Simulation summary

Task: estimate the r2SCAN result for Cs2AlAs3O12 (R-3m).
Answer: maximum on-site magnetic moment 0.36 μ_B, saturation magnetization 0.20 T, Fermi-level spin polarization magnitude 100 % and energy gain of the FM state over the most stable alternative spin configuration 8 meV per magnetic atom

Task: estimate the r2SCAN result for ErGa (No. 63) (remark: 4f moments left out).
Answer: maximum on-site magnetic moment 0.08 μ_B, saturation magnetization 0.06 T, Fermi-level spin polarization magnitude 36 % and energy gain of the FM state over the most stable alternative spin configuration 6 meV per magnetic atom
In the lab, it shows an ordered moment of 8.7 μB (for Er, 3 K, high-resolution neutron powder diffraction).

Task: estimate the r2SCAN result for YCd₂ (No. 191).
Answer: maximum on-site magnetic moment 0.12 μ_B, saturation magnetization 0.04 T, Fermi-level spin polarization magnitude 25 % and energy gain of the FM state over the most stable alternative spin configuration 4.8 meV per magnetic atom

Task: estimate the r2SCAN result for Fe₃Pd (No. 225).
Answer: maximum on-site magnetic moment 3.17 μ_B, saturation magnetization 2.08 T, Fermi-level spin polarization magnitude 57 % and energy gain of the FM state over the most stable alternative spin configuration 129 meV per magnetic atom

Task: estimate the r2SCAN result for Sc2Sb (P4/nmm) (remark: the magnetic order is undecided).
Answer: maximum on-site magnetic moment 0.32 μ_B, saturation magnetization 0.07 T, Fermi-level spin polarization magnitude 11 % and energy gain of the FM state over the most stable alternative spin configuration 2 meV per magnetic atom

Task: estimate the r2SCAN result for AcS₃ (No. 176) (remark: the magnetic order is undecided).
Answer: maximum on-site magnetic moment 0.78 μ_B, saturation magnetization 0.09 T and energy gain of the FM state over the most stable alternative spin configuration -5 meV per magnetic atom

Task: estimate the r2SCAN result for LuRh₂Sn (No. 225).
Answer: maximum on-site magnetic moment 0.36 μ_B, saturation magnetization 0.12 T, Fermi-level spin polarization magnitude 14 % and energy gain of the FM state over the most stable alternative spin configuration 10 meV per magnetic atom

Q: What does r2SCAN give for CeMgNi₃Cu (No. 160) (remark: the magnetic order is undecided)?
A: The maximum on-site magnetic moment is 0.23 μ_B, the saturation magnetization is 0.04 T, the Fermi-level spin polarization magnitude is 27 % and the energy gain of the FM state over the most stable alternative spin configuration is 1.7 meV per magnetic atom.

Q: What does r2SCAN give for VCoB₃ (No. 63) (remark: the magnetic order is undecided)?
A: The maximum on-site magnetic moment is 0.24 μ_B, the saturation magnetization is 0.07 T, the Fermi-level spin polarization magnitude is 33 % and the energy gain of the FM state over the most stable alternative spin configuration is 0.0 meV per magnetic atom.

Task: estimate the r2SCAN+rVV10 result for Cr₂SeCl₂ (No. 164).
Answer: maximum on-site magnetic moment 3.51 μ_B, saturation magnetization 0.00 T, Fermi-level spin polarization magnitude 0.0 % and energy gain of the FM state over the most stable alternative spin configuration -6 meV per magnetic atom

Q: What does r2SCAN+rVV10 give for ScTi₂Nb₃In₂ (No. 123) (remark: the magnetic order is undecided)?
A: The maximum on-site magnetic moment is 0.25 μ_B, the saturation magnetization is 0.02 T, the Fermi-level spin polarization magnitude is 7 % and the energy gain of the FM state over the most stable alternative spin configuration is -0.2 meV per magnetic atom.

Q: What does r2SCAN give for ScTiGe (No. 139)?
A: The maximum on-site magnetic moment is 0.91 μ_B, the saturation magnetization is 0.34 T, the Fermi-level spin polarization magnitude is 42 % and the energy gain of the FM state over the most stable alternative spin configuration is 34 meV per magnetic atom.

Q: What does r2SCAN give for 1T-VS2 (P-3m1) (remark: the magnetic order is undecided)?
A: The maximum on-site magnetic moment is 1.06 μ_B, the saturation magnetization is 0.21 T, the Fermi-level spin polarization magnitude is 85 % and the energy gain of the FM state over the most stable alternative spin configuration is 2 meV per magnetic atom.

Task: estimate the r2SCAN result for pyrite-type cobalt ditelluride.
Answer: maximum on-site magnetic moment 1.13 μ_B, saturation magnetization 0.18 T, Fermi-level spin polarization magnitude 86 % and energy gain of the FM state over the most stable alternative spin configuration 118.8 meV per magnetic atom

Task: estimate the r2SCAN result for TiCuGa (No. 187).
Answer: maximum on-site magnetic moment 0.40 μ_B, saturation magnetization 0.00 T, Fermi-level spin polarization magnitude 0.0 % and energy gain of the FM state over the most stable alternative spin configuration -9 meV per magnetic atom

Q: What does r2SCAN give for SrY₅As₄ (No. 166) (remark: the magnetic order is undecided)?
A: The maximum on-site magnetic moment is 0.32 μ_B, the saturation magnetization is 0.01 T, the Fermi-level spin polarization magnitude is 16 % and the energy gain of the FM state over the most stable alternative spin configuration is 0.0 meV per magnetic atom.

Task: estimate the r2SCAN+rVV10 result for Rb₂CrSe₂ (No. 71).
Answer: maximum on-site magnetic moment 3.50 μ_B, saturation magnetization 0.00 T and energy gain of the FM state over the most stable alternative spin configuration -2 meV per magnetic atom

Q: What does r2SCAN give for CaHfMnH₆ (No. 216)?
A: The maximum on-site magnetic moment is 0.38 μ_B, the saturation magnetization is 0.13 T, the Fermi-level spin polarization magnitude is 65 % and the energy gain of the FM state over the most stable alternative spin configuration is 53.3 meV per magnetic atom.

Q: What does r2SCAN give for rutile ruthenium dioxide?
A: The maximum on-site magnetic moment is 0.75 μ_B, the saturation magnetization is 0.00 T, the Fermi-level spin polarization magnitude is 0.0 % and the energy gain of the FM state over the most stable alternative spin configuration is -31 meV per magnetic atom.

Q: What does r2SCAN+rVV10 give for Rb4Ag2PbBi (Amm2)?
A: The maximum on-site magnetic moment is 0.15 μ_B, the saturation magnetization is 0.04 T and the Fermi-level spin polarization magnitude is 96 %.

Q: What does PBEsol give for LiNbO3-type lithium osmate (No. 161)?
A: The maximum on-site magnetic moment is 0.53 μ_B, the saturation magnetization is 0.00 T, the Fermi-level spin polarization magnitude is 0.0 % and the energy gain of the FM state over the most stable alternative spin configuration is -11 meV per magnetic atom.

Q: What does r2SCAN+rVV10 give for RbFeSe₂ (No. 15)?
A: The maximum on-site magnetic moment is 3.33 μ_B and the saturation magnetization is 0.00 T.
Measurements on it find an ordered moment of 2.66 μB (for Fe, moment perpendicular to chain).

Q: What does r2SCAN give for TiMo (P4/nmm)?
A: The maximum on-site magnetic moment is 0.56 μ_B, the saturation magnetization is 0.27 T, the Fermi-level spin polarization magnitude is 26 % and the energy gain of the FM state over the most stable alternative spin configuration is 12 meV per magnetic atom.

Q: What does r2SCAN+rVV10 give for Cs₂MnSnCl₆ (No. 123)?
A: The maximum on-site magnetic moment is 4.36 μ_B, the saturation magnetization is 0.00 T and the energy gain of the FM state over the most stable alternative spin configuration is -33 meV per magnetic atom.